Computed values

| formula | symmetry | system | experiment | functional | remark | result |
|---|---|---|---|---|---|---|
| Mg4Zr2SnSiN8 | #1 | - | - | GGA-PBE | - | hole effective mass mh* harmonically averaged over directions 2.259 mₑ |
| Zn3SSeTe | P3m1 | - | - | GGA-PBE | - | mass per unit volume 4.942 g/cm³; mean distance to the closest neighbouring atom 2.451 Å; a 4.099 Å; lattice parameter c 10.04 Å; average of the 4 shortest interatomic distances from the Zn site 2.513 Å |
| AgInSe2 (AISe) | #166 | - | - | GGA-PBE | doubtful: it includes the strain energy of another functional's geometry | energy relative to the I-42d phase 100.2 meV per atom |
| Au3Ag3Sn2 | #25 | ε_[010] = +1.6%, uniaxial | - | GGA-PBEsol | - | d_max from Ag to its first coordination shell 3.076 Å; average Poisson strain -0.547 % |
| Cu3PS4 (copper(I) tetrathiophosphate) | #6 | +0.8% biaxial strain parallel to (001) | unstrained Cu3PS4 (Pmn21): volume = 17.52 Å³/atom (diffraction) | r²SCAN | - | volume 18 Å^3/atom |
| CaGa2PbO6 | #148 | under 3 GPa | - | GLLB-SC | - | computed band gap Eg 4.4 eV |
| BaSrHf2O6 | #123 | P4/mmm ordering, 33% unlike pairs | - | GGA-PBEsol | - | volume 14 Å^3/atom |
| Al2PAs | #156 | under uniaxial strain of +3% in the [0001] direction, other dimensions fixed | - | HSE06@PBE | - | computed minimum direct energy gap 2.909 eV |
| InGa3N3As | #156 | ε_[0001] = -1.2%, uniaxial | - | PET-OMAD-S (machine-learned potential) | - | strain-induced change in total energy 1.222 meV per atom; uniaxial stress (tension positive) -2.265 GPa |
| Ti3SeS2 | #187 | ε_[0001] = -1%, uniaxial | - | GGA-PBE | - | strain-induced change in total energy 1.397 meV per atom; uniaxial stress (tension positive) -2.606 GPa |
| Ta5WC6 | #12 | - | - | DFT-LDA | - | density of states within about 0.4 eV of the Fermi energy 0.345 states/eV per atom |
| Al2NP | #164 | - | - | WC | - | density of states within about 0.2 eV of the Fermi energy 0.290 states/eV per atom; Fermi-surface average of vF 10.08 10⁵ m/s |